formula	space group	case	functional	remark	result	measured
MgGaAlO₄	#12	neutral point defect v_Ga, 42-atom cell, from the pure elements	r2SCAN+D3(BJ)	doubtful: it includes the strain energy of another functional's geometry	energy of formation 9.12 eV	-
BaTeI	#71	(0 1 0) slab, 6.5 Å film	SevenNet-0 (machine-learned potential)	-	surface formation energy 0.08 J m-2	-
tistarite (Ti₂O₃)	-	(112̄0) slab, 10.1 Å film	r2SCAN	-	E_vac − E_CBM 3.74 eV	-
rock-salt PbPo	-	(0 0 1) slab, 13.1 Å film	LAK	-	ionization potential (IP) 4.46 eV	-
HfZr₂C₃	-	(101̄0)-oriented film, about 11 Å thick ({211} on the underlying cubic axes), with Si for the outermost C	PBEsol	-	work function 4.15 eV	-
ZnNbF₆	#149	(112̄0) slab, 7.5 Å film	HSE06	-	DOS near E_F (about ±0.2 eV) 0.608 states/eV per atom	-
BaIrPtGa₂	#129	(1 0 0) slab, 8.7 Å film	optB88-vdW	doubtful: it includes the strain energy of another functional's geometry	surface formation energy 1.16 J m-2	-
AgAlSe2	P-4m2	neutral Ag-on-Se antisite, 32-atom cell	HSE06	-	calculated widest band gap in the vicinity of the Fermi level 0.889 eV; calculated ε(lowest unoccupied) − ε(highest occupied) 0.604 eV; net spin magnetisation per cell 1 Bohr magnetons; maximum site-projected spin moment 0.118 Bohr magnetons	undoped AgAlSe2 (I-42d): band gap 2.55 eV
V₅W₄	#139	point defect Mo_V (8-fold site), 1 in 15	rev-vdW-DF2	-	DOS near E_F (about ±0.4 eV) 0.980 states/eV per atom	-
Ge₂Bi₂S₅	#164	two-dimensional (2D) nanosheet, 2 layers	r2SCAN+rVV10	-	ionization potential (IP) 5.85 eV	-
AlGeO₃	#162	(112̄0) slab, 4.8 Å film	PBEsol	-	ionization potential (IP) 7.41 eV	-
MnCu₄In	#186	(101̄0) slab, 8.4 Å film	r2SCAN	-	surface formation energy 1.42 J m-2	-